cubic double perovskite BaBiO3: calculated and measured properties

Volume: calculated: revTPSS 16.87 Å³/atom; SevenNet-l3i5 (machine-learned potential) 17.37 Å³/atom; MACE-MPA-0 (machine-learned potential) 17.31 Å³/atom; r²SCAN 16.7 Å³/atom; GGA-PBE 17.66 Å³/atom; GGA-PBEsol 16.63 Å³/atom; r²SCAN+rVV10 16.52 Å³/atom; r²SCANh 16.55 Å³/atom | lab: 16.90 Å³/atom (diffraction)
Lattice constant a: calculated: GGA-PBEsol 8.729 Å; r²SCAN 8.752 Å | lab: 8.776 Å (diffraction)